Simulation summary

HSE06 hybrid DFT gives Ti4AuSiN2 (space group P-6m2, no. 187) (remark: without LO-TO splitting) an ω_max(Γ) of 596 1/cm.
r2SCAN meta-GGA gives tungsten diphosphide (space group C2/m, no. 12) ((100) biaxial strain, ε = -3%) a DOS within ~0.2 eV of EF of 0.273 states/eV per atom, a ΔE vs. the undeformed cell of 35.87 meV atom⁻¹ and a mean in-plane stress σ∥ (positive = tensile) of -13.57 GPa.
DFT-LDA gives TaVPt6 (space group Cmmm, no. 65) ((001) biaxial strain, ε = +2.4%) a total magnetic moment per atom of 0.04 Bohr magnetons per atom.
DFT-LDA gives Ba2MgSb2 (space group Cmc2_1, no. 36) a computed smallest direct gap of 0.896 eV.
SG4 predicts that Ta4CoSi (space group I422) has a DOS within ~0.2 eV of EF of 0.892 states/eV per atom.
PET-MAD-S 1.6 (machine-learned potential) gives In2BP3 (space group I-4m2, no. 119) ((001) biaxial strain, ε = -1%) a ΔE vs. the undeformed cell of 1.674 meV atom⁻¹ and a mean in-plane stress σ∥ (positive = tensile) of -1.338 GPa.
r2SCAN meta-GGA predicts that MnGa2Se4 (space group I-4) has an average volume per atom of 25.2 Å^3/atom. Experiment gives it a volume of 24.76 Å³/atom (diffraction).
HSE06 hybrid DFT predicts that Sr3Al2O6 (space group I4/mmm) (+1.6% biaxial strain in the (001) plane, other dimensions held) has a computed smallest direct gap of 3.971 eV. When unstrained Sr3Al2O6 (Pa-3) is measured, the band gap is 6.3 eV.
r2SCAN meta-GGA gives strontium pyroniobate (space group C2/m, no. 12) an average volume per atom of 17.8 Å^3/atom. Experiment gives Sr2Nb2O7 (Cmc21) a volume of 13.58 Å³/atom (diffraction).
r2SCAN meta-GGA gives HfLi (space group P4/nmm) a bulk resistivity × MFP, c direction of 19.11 10⁻¹⁶ Ω m².
LAK gives Nb3Rh (space group Pm-3n, no. 223) an average volume per atom of 17.8 Å^3/atom. Measurements on it find a volume of 16.73 Å³/atom (diffraction).
GGA-PBEsol predicts that Hf3ZrC2N2 (space group P-6m2, no. 187) has an average volume per atom of 11.9 Å^3/atom.
HSE06 hybrid DFT predicts that Zn3HgW2O8 (space group P1, no. 1) has an average volume per atom of 14.3 Å^3/atom.
HSE06 hybrid DFT predicts that CuAg3Si2Se6 (space group P1, no. 1) (at p = 0.5 GPa) has a lattice constant a of 6.588 Å, a unit-cell parameter b of 7.019 Å, a cell parameter along the c axis of 7.041 Å, a ρ_calc of 5.343 g/cm³, a mean distance to the closest neighbouring atom of 2.362 Å and a shortest bond length from Se to its first coordination sphere of 2.219 Å.
GGA-PBEsol predicts that BaCaPt2O6 (space group Amm2, no. 38) (remark: without LO-TO splitting) has an ω_max(Γ) of 660 1/cm.
GGA-PBEsol predicts that BaCu2Al (space group C2/m, no. 12) (remark: doubtful: the k-mesh, or the interpolation on it, may be too coarse) has a DOS within ~0.4 eV of EF of 0.602 states/eV per atom.
HSE06 hybrid DFT gives Mg3WAs3 (space group Cmcm, no. 63) an average volume per atom of 19.9 Å^3/atom.
GGA-PBEsol gives BaScPt2Zn (space group I-4m2, no. 119) a basal-plane ρλ of 21.54 10⁻¹⁶ Ω m², a bulk resistivity × MFP, c direction of 15.75 10⁻¹⁶ Ω m², a Hill-averaged Poisson ratio of 0.363, a longitudinal sound speed in the polycrystalline material of 3.509 km s⁻¹, an isotropic aggregate VS of 1.628 km s⁻¹ and a θD from the mean sound velocity of 196.1 K.
HSE12 gives GeTiO4 (space group Cc) (+2% biaxial strain in the (100) plane) an average volume per atom of 22.2 Å^3/atom.
GGA-PBEsol gives cesium hexafluoroiodate(V) (space group R-3, no. 148) ((10-10) biaxial strain, ε = +2%) a ΔE vs. the undeformed cell of 0.930 meV atom⁻¹ and a mean in-plane stress σ∥ (positive = tensile) of 0.391 GPa.
PET-OMat-S (machine-learned potential) predicts that MgRhPtAl (space group F-43m, no. 216) has an average volume per atom of 14.6 Å^3/atom.
r2SCAN meta-GGA predicts that Pb5SnS2Te4 (space group Pm) (-2.4% biaxial strain in the (100) plane) has a computed Eg of 0.56 eV.
GGA-PBEsol gives Eu4Pt (space group P2/m, no. 10) a K0 of 20 GPa.
r2SCAN meta-GGA predicts that Be2ZnCdSe4 (space group Pm, no. 6) has an ω_max(Γ) of the simulation cell of 524.1 1/cm and a ΔH_mix relative to BeZnSe2 (Pmn21) and BeCdSe2 (Pmn21) of 7.174 meV atom⁻¹.
r²SCAN+D3(BJ) gives Ag2GaBSe4 (space group I-4) a formation enthalpy of -0.32 eV per atom.
GGA-PBEsol predicts that B2NP (space group Pmn2_1, no. 31) has a frequency of the lowest Γ-point optical mode (negative values denote imaginary frequencies) of 212.6 1/cm.
r2SCAN meta-GGA gives Cd3Zn2S4Te (space group R3m, no. 160) an average electron effective mass of 0.15 mₑ.
GGA-PBEsol predicts that TiPtAu2 (space group Cmcm) has an average volume per atom of 15.9 Å^3/atom.
DFT-LDA gives BeTe (space group Fm-3m) a DOS within ~0.2 eV of EF of 0.303 states/eV per atom, a ⟨vF⟩ of 7.058 10⁵ m/s and a relative energy vs. the sphalerite-type polymorph of 464.9 meV atom⁻¹.
SevenNet-l3i5 (machine-learned potential) predicts that Ca4Ag3AuP4 (space group Imm2, no. 44) has an average volume per atom of 21.3 Å^3/atom.
r2SCAN meta-GGA predicts that SrMg2P2 (space group P-3m1, no. 164) (uniaxial strain ∥ [0001]: +1.6%) has a mean strain normal to the load axis of -0.283 %.
AM05 predicts that YZn2SbO6 (space group R3) (remark: doubtful: it includes the strain energy of another functional's geometry) has a formation enthalpy of -1.91 eV per atom.